Simulation summary

2H-plumbous iodide, atomically thin sheet, 2-layer slab by PBE+D3(BJ) → calculated band gap 2.44 eV; vs experiment: bulk PbI2 (P-3m1): band gap = 2.5 eV (earlier measurements by other methods)
ordered ZnS0.5Se0.5 [P3m1] by HSE06@PBE → calculated band gap 2.65 eV
Co (cobalt metal), thin (111)-oriented layer, approximately 8 Å thick, with Fe on the outermost Co sites by PBEsol → calculated band gap 0.00 eV
Pt3SSe5 [Cm] by PBE+D3(BJ) → calculated band gap 0.00 eV